Computed values

crystal & space group & functional & remark & HSE06 bulk modulus [GPa] & elastic shear modulus μ at the HSE06 level [GPa] & Young's modulus calculated with HSE06 [GPa] & measured \\
\hline
Y(SeH)2Br & P21/m & HSE06+D3 & relaxed again to a volume 9% smaller than its try's & 29 & 14 & 35 & - \\
YCu3S3 & R-3 & HSE06 hybrid DFT & - & 75 & 39 & 99 & - \\
α-Zn2V2O7 & #15 & HSE06 hybrid DFT & - & 69 & 33 & 85 & bulk modulus = 58 GPa (powder, synchrotron XRD under pressure) \\
rhombohedral ordered In0.5Ga0.5As0.5P0.5 & #160 & HSE06 hybrid DFT & - & 68 & 40 & 99 & - \\
tetragonal CdGa2GeN4 & #121 & HSE06 hybrid DFT & - & 183 & 95 & 242 & - \\
bismutocolumbite (BiNbO4) & - & HSE06 hybrid DFT & - & 84 & 30 & 80 & - \\
Ti2VO4 & Fdd2 & HSE06 hybrid DFT & - & 180 & 89 & 229 & - \\
SrYF5 & C2/c & HSE06 hybrid DFT & - & 77 & 26 & 70 & - \\
tetragonal ZnGa2GeN4 & #121 & HSE06 hybrid DFT & - & 194 & 110 & 277 & - \\
tetragonal ZnIn2GeN4 & #121 & HSE06 hybrid DFT & - & 160 & 76 & 197 & - \\